Ca2MgS3 (Cc) (constrained to the Ca2MgSe3 lattice) was studied in DFT (PBEsol), where its calculated energy band gap equals 2.94 eV.
Within r2SCANh+SOC, Rb2SiGeH6 (Pm) is found to have a calculated energy band gap of 3.01 eV.
Within HSE06 hybrid DFT, GaAl2NP2 (P3m1) is found to have a formation enthalpy of -0.54 eV atom⁻¹.
Within r2SCAN meta-GGA, ZrRh2Li (P4/mmm) (shear strain of +1.2% between the [110] and [001] directions) is found to have a lowest zone-centre optic mode frequency (negative when imaginary) of 120.2 1/cm.
Experiment gives CsGaTe2 (C2/c) a volume of 38.40 Å³/atom (diffraction). Within r2SCAN meta-GGA, CsGaTe2 (C2) is found to have a mean atomic volume of 48.1 Å^3/atom.
Ca6Se5 (C2/m) was studied in r2SCAN meta-GGA, where its mean atomic volume equals 28.0 Å^3/atom.
CaPbHfZrO6 (Cm) was studied in r2SCAN meta-GGA, where its mh* (harmonic average over directions) equals 1.805 m_e and its largest normal-mode wavenumber at the simulation cell's Brillouin-zone center equals 790.5 1/cm.
KLaS2 (potassium lanthanum sulfide) (R-3m) (+3% strain along the [1-100] axis, no transverse cell relaxation) was studied in r2SCAN meta-GGA, where its average nearest-neighbor distance equals 3.015 Å, its min. S–1NN distance equals 2.926 Å and its longest S–neighbour distance in the first coordination sphere equals 3.340 Å.
Sr2AgAl (Amm2) was studied in r2SCAN+D3(BJ), where its mean atomic volume equals 32.2 Å^3/atom.
Within r2SCAN+D3(BJ), AcF2I (P-3m1) is found to have a lowest zone-centre optic mode frequency (negative when imaginary) of 34.58 1/cm.
W3Mo5 (P-4m2) was studied in r2SCAN meta-GGA, where its calculated energy band gap equals 0.00 eV.
In experiments on unstrained WO3 (P21/c), the smallest direct gap is 3.5 eV (direct optical gap, photoelectrochemical). Within B3LYP, WO3 (tungsten(VI) oxide) (P-42_1m) (+1.5% biaxial strain in (001), no Poisson relaxation) is found to have a calculated smallest direct gap of 3.213 eV.
Within PET-OMat-S+D3(BJ) (machine-learned potential), Rh4Bi4SeS3 (R3) is found to have a mean atomic volume of 19.7 Å^3/atom.
Within DFT (PBEsol), Sr2Ca4P3At3 (C2/m) is found to have a formation enthalpy of -1.41 eV atom⁻¹.
FeAu5 (Cmmm) was studied in EAM (force field), where its lowest zone-centre optic mode frequency (negative when imaginary) equals 72.33 1/cm.
Sn3GeSe4 (Cm) was studied in rVV10 (remark: doubtful), where its CBM effective mass equals 0.41 m_e.